Calculated properties

Formula & Symmetry & System & Functional & Remark & Result & experimental value \\
\hline
In₂TaNbO₈ & #3 & - & PBEsol & - & hole conductivity effective mass (directional harmonic mean) 1.974 m0; Voigt–Reuss–Hill shear modulus 67.69 GPa; Hill Young's modulus EH 180.1 GPa; maximum zone-centre vibrational frequency of the computational cell 796.1 cm-1; alloy formation enthalpy from the P2/c parent compounds InTaO₄ and InNbO₄ -0.053 meV per atom; ν_VRH 0.331 & - \\
Ga₂SbTe₂Se₂ & #8 & - & PBEsol & - & cell volume per atom 28 A^3/atom & - \\
Mo₃S₅Se & #156 & - & r²SCAN+D3(BJ)-ATM & - & cell volume per atom 19 A^3/atom & - \\
CaO2 & Pna21 & -3% biaxial strain in the (001) plane, other dimensions held & r2SCAN & - & mean NN distance 1.764 Å; minimum first-shell coordination distance d_min of Ca 2.324 Å; maximum distance from Ca to its first-shell neighbors 2.403 Å & - \\
NbW3CN3 & Pmm2 & - & HSE06 & - & formation energy -0.4 eV/atom & - \\
Zr₃Pt₂LiZn₃ & #189 & - & PET-OMAD-S (machine-learned potential) & - & elastic tensor component C44 76.64 GPa; ν_VRH 0.308; polycrystalline longitudinal elastic wave velocity vl 4.393 km s⁻¹; polycrystalline shear wave velocity 2.312 km s⁻¹; θD^el 300.5 K & - \\
FeCo2Zn & Fm-3m & - & PBEsol & without LO-TO splitting & highest-frequency Γ mode without LO–TO splitting 275 cm-1 & - \\
Sn₃Si₅ & #8 & - & r2SCAN & - & formation energy 0.1 eV/atom & - \\
As₂Te₂Se & #11 & - & LDA & - & minimum optical phonon frequency ω_min at the Γ point (imaginary modes negative) 32.22 cm-1 & - \\
Hf8Fe3Ni & P422 & - & r2SCAN & - & elastic tensor component C33 236.4 GPa; elastic tensor component C44 35.86 GPa; ν_VRH 0.367; polycrystalline longitudinal elastic wave velocity vl 3.920 km s⁻¹; polycrystalline shear wave velocity 1.795 km s⁻¹; θD^el 229.9 K & - \\
orthorhombic lanthanum copper oxide & - & - & r2SCAN & - & cell volume per atom 14 A^3/atom & volume = 13.63 Å³/atom (diffraction) \\
Ga₃B₃As₄Sb₂ & #156 & - & PBEsol & - & cell volume per atom 20 A^3/atom & - \\